V2NbGa2 (space group P4/mbm), -1.6% uniaxial strain along [110]
functional: DFT-PBEsol
density of states within about 0.2 eV of the Fermi level: 0.502 states/eV per atom
energy relative to the unstrained cell: 2.824 meV/atom
uniaxial stress, positive in tension: -3.961 GPa

Hf₄FeCu₃ (space group P4/mmm, #123)
functional: DFT-r2SCAN
net moment: 0.2 μB per atom

C₅H₉NO₃S (space group P1, #1), under 1.5 GPa pressure
functional: r²SCAN+D3(BJ)
lattice constant a: 4.850 Å
lattice constant b: 5.544 Å
lattice constant c: 6.242 Å
density: 1.709 g/cm³
mean distance to the nearest neighbour: 1.135 Å
longest distance from O to its first shell of neighbours: 1.251 Å
expt.: C5H9NO3S (P1): a = 5.076, b = 5.858, c = 6.504 Å (250 K, X-ray diffraction, on the paper's own axes)

SrPbMo₂O₈ (space group I-4, #82)
functional: DFT-r2SCAN
hole mass (harmonic mean over directions): 1.982 m_e

wolframite-type GaNbO₄
functional: DFT-r2SCAN
density: 5.895 g/cm³
mean distance to the nearest neighbour: 1.920 Å
lattice constant a: 4.616 Å
lattice constant b: 5.581 Å
lattice constant c: 4.957 Å
β of the conventional cell: 90.87 °

Mn₁₃CoIr₂ (space group P4/mmm, #123)
functional: DFT-r2SCAN
remark: doubtful: it relaxed to a cell whose proportions differ from the given one's by over 8%
elastic constant C44: 84.55 GPa
largest spin moment on one atom: 3.954 μB

wurtzite CdSe (space group P6₃mc, #186), shear strain of +2.25% between the [11-20] and [0001] directions
functional: DFT-r2SCAN
mean electron mass: 0.10 electron masses
expt.: unstrained CdSe (wurtzite, P63mc): electron mass = 0.13 m_e (300 K)

Ni₂Ag₂In₅Bi (space group P3m1, #156)
functional: SevenNet-0 (machine-learned potential)
elastic constant C11: 73.29 GPa
elastic constant C12: 65.13 GPa
elastic constant C13: 47.53 GPa
elastic constant C33: 67.03 GPa
elastic constant C44: 5.38 GPa

Sn7Ge7Si2 (space group P3m1), -3% biaxial strain in the (10-10) plane, other dimensions held
functional: PET-MAD-S 1.6 (machine-learned potential)
energy relative to the unstrained cell: 20.94 meV/atom
mean in-plane stress, positive in tension: -4.325 GPa

In3Se2S (space group P3m1)
functional: HSE06+D3
lattice constant a: 3.976 Å
lattice constant c: 25.43 Å
density: 5.100 g/cm³
mean distance to the nearest neighbour: 2.599 Å
shortest distance from In to its first shell of neighbours: 2.541 Å
longest distance from In to its first shell of neighbours: 2.792 Å

NbSnPtTe₆ (space group R3, #146)
functional: DFT (LDA)
density of states within about 0.2 eV of the Fermi level: 0.475 states/eV per atom

W₆Cu₇ (space group R-3m, #166)
functional: DFT-PBEsol
bulk modulus: 262 GPa

Hf₂Nb₃MoN₆ (space group Amm2, #38), -3% (001) biaxial strain
functional: DFT-HSE06
calculated band gap: 0.0 eV

CdHgSe₂ (space group P4/mmm, #123)
functional: DFT-PBEsol
elastic constant C13: 48.45 GPa
elastic constant C33: 122.8 GPa
elastic constant C44: 22.21 GPa
Poisson's ratio (Hill average): 0.334
longitudinal speed of sound in a polycrystal: 3.532 km/s
transverse speed of sound in a polycrystal: 1.763 km/s

LaBiS (space group P4/nmm, #129)
functional: mBEEF
remark: doubtful
density of states within about 0.4 eV of the Fermi level: 0.121 states/eV per atom

Zr₃In₂Ga (space group P4/mmm, #123), -1.5% uniaxial strain parallel to [100]
functional: PET-OMat-S (machine-learned potential)
energy relative to the unstrained cell: 1.790 meV/atom
uniaxial stress, positive in tension: -1.860 GPa

ScMnGe (space group P4/nmm, #129)
functional: DFT-PBEsol
calculated band gap: 0.0 eV

PdHgIn₄ (space group Imma, #74)
functional: DFT-r2SCAN
energy of formation: -0.2 eV per atom

Ca₂Zn₄AlSn₃ (space group C222, #21)
functional: DFT-HSE06
calculated band gap: 0.0 eV

ZrO2 (space group P3121)
functional: HSE06@PBE
calculated band gap: 6.1 eV
expt.: ZrO2 (P21/c): band gap = 5.5 eV

Mn₂GeSe₄ (space group I-42m, #121), -1.6% uniaxial strain parallel to [001]
functional: HSE12s
calculated smallest direct gap: 2.472 eV
largest spin moment on one atom: 4.447 μB

Cu2HgSnS4 (space group I-42m), at 4 GPa
functional: DFT-HSE06
calculated smallest direct gap: 0.836 eV
median energy of the optical transitions: 4.923 eV
expt.: Cu2HgSnS4 (I-42m) at ambient pressure: optical gap = 0.9 eV (at an unstated temperature)

Pb2In2S3Po2 (space group P-3m1)
functional: r²SCAN+rVV10
volume: 28 Å³ per atom

L12 Ni3Sn (space group Pm-3m), -1% biaxial strain in the (001) plane
functional: DFT-PBEsol
calculated band gap: 0.0 eV
expt.: unstrained Ni3Sn (P63/mmc): band gap = 0 eV (metallic, no gap)

C₉H₃I₂NO₂S (space group C2/c, #15)
functional: rVV10
shear modulus (Hill average): 4.96 GPa
Young's modulus (Hill average): 13.11 GPa
Poisson's ratio (Hill average): 0.323

Ti₃Co₅ (space group Cmmm, #65), +1% uniaxial strain parallel to [001]
functional: DFT-r2SCAN
net moment: 0.3 μB per atom

ZrCuAl (space group P-62m, #189)
functional: OFR2
energy of formation: -0.5 eV per atom

IrAsO4 (space group C2/c)
functional: BEEF-vdW
volume: 12 Å³ per atom

Ga (space group R-3m, #166)
functional: DFT-HSE06
calculated band gap: 0.0 eV
expt.: Ga (phase not stated): band gap = 0 eV (a metal, no gap)

Fe5PtPdNi (space group Immm)
functional: EAM (force field)
shear modulus (Hill average): 42.23 GPa
Young's modulus (Hill average): 115.7 GPa
highest zone-centre vibration of the computed cell: 263.1 cm⁻¹
energy relative to the Amm2 order: -0.104 meV/atom
Poisson's ratio (Hill average): 0.370
longitudinal speed of sound in a polycrystal: 4.336 km/s

Tl2SnCl6 (space group Fm-3m), +0.75% biaxial strain in the (001) plane
functional: DFT-PBEsol
energy relative to the unstrained cell: 0.157 meV/atom
mean in-plane stress, positive in tension: 0.183 GPa

beta-UCdO₄, +2.4% uniaxial strain parallel to [001]
functional: DFT-r2SCAN
longest distance from U to its first shell of neighbours: 2.201 Å
mean transverse strain: -0.997 %